CdZnLi$_{2}$P$_{2}$ (P-4m2), uniaxial [100] strain of +2% by CHGNet 0.3.0 (machine-learned potential) → mean atomic volume 18 Å³/atom
Nb$_{2}$SrBaO$_{6}$ (Fm-3m), under biaxial strain of +1% in the (001) plane by PBE → electronic density of states near the Fermi level (within about 0.2 eV) 0.243 states/eV per atom
HgCd$_{4}$S$_{2}$Te$_{3}$ (Cm), under biaxial strain of +2% in the (100) plane by MACE-MPA-0 (machine-learned potential) → mean atomic volume 33 Å³/atom
Ti$_{4}$CN$_{2}$ (I4/mmm) by PET-MAD-S 1.6 (machine-learned potential) (remark: without LO-TO splitting) → highest Γ-point phonon frequency 704 cm⁻¹
YF$_{3}$ (Pnma) by PET-OMAD-S (machine-learned potential) (remark: doubtful: it relaxed to a cell whose proportions differ from the given one's by over 8%) → mean atomic volume 12 Å³/atom [experiment: volume 11.95 Å³/atom (diffraction)]
tetragonal Sn2GaNbO6 (P4/mmm, no. 123) by SevenNet-l3i5 (machine-learned potential) → mean atomic volume 13 Å³/atom
Cd2ZnTe3 (I-4m2), at 2 GPa by PBEsol → lattice parameter along the a axis 4.425 Å, c 18.86 Å, crystal density 6.054 g/cm^3, ⟨d$_{NN}$⟩ 2.691 Å, shortest Te–neighbor distance in the first coordination shell 2.621 Å, maximum distance from Te to its first-shell neighbors 2.765 Å
LiBS$_{2}$ (R3m), at a pressure of 6 GPa by PBE0@PBE → calculated direct gap E$_{g}$,dir 3.159 eV